[EV93] ordered CdS0.5Se0.5 [P-4m2], Te substitutional on Se (Te_{Se}), 1 in 8: calculated widest gap near the Fermi level = 1.345 eV, calculated gap between filled and empty levels = 1.345 eV
[DD-r2SCANH] scheelite-type YVO4, neutral Y vacancy (Vac_{Y}), 24-atom cell: calculated widest gap near the Fermi level = 2.029 eV, calculated gap between filled and empty levels = 1.384 eV, net spin moment of the cell = 3 μB, largest spin moment on one atom = 0.497 μB [lab value: undoped YVO4 (I41/amd): band gap = 3.7 eV (host lattice of activated phosphor)]
[r2SCAN+rVV10] BaCuSi2P3 [P2_1/m], Pb substitutional on Si (Pb_{Si}), 1 in 8: calculated widest gap near the Fermi level = 0.571 eV, calculated gap between filled and empty levels = 0.571 eV
[HSE] Ba3Sc2Cu2O5S2 [I4/mmm], neutral Sc on the Cu site (Sc_{Cu}), 28-atom cell (remark: doubtful: the moment doesn't fit the electron count, so bands are partly filled on this k-mesh): calculated widest gap near the Fermi level = 2.221 eV, calculated gap between filled and empty levels = 0.000 eV, net spin moment of the cell = 1 μB, largest spin moment on one atom = 0.519 μB [lab value: undoped Ba3Sc2Cu2O5S2 (I4/mmm): band gap = 3.24 eV (powder, diffuse reflectance)]
[r²SCAN] Ba3MgFe2O9 (barium magnesium iron oxide) [P-3m1], Co substitutional on Fe (Co_{Fe}), 1 in 6: calculated widest gap near the Fermi level = 0.578 eV, calculated gap between filled and empty levels = 0.000 eV
[HSE] InGa2AlP4 [Pm]: calculated widest gap near the Fermi level = 2.021 eV, calculated gap between filled and empty levels = 2.021 eV
[GGA-PBEsol] Mo2S2SeTe, Br substitutional on Se (Br_{Se}) in a sheet, 1 in 6 (remark: doubtful: the moment doesn't fit the electron count, so bands are partly filled on this k-mesh): calculated widest gap near the Fermi level = 1.283 eV, calculated gap between filled and empty levels = 0.000 eV
[GGA-PBEsol] SrCa5S6 [C2/m], Br substituting for S (site 2 of 2), 1 in 24: calculated widest gap near the Fermi level = 2.228 eV, calculated gap between filled and empty levels = 0.000 eV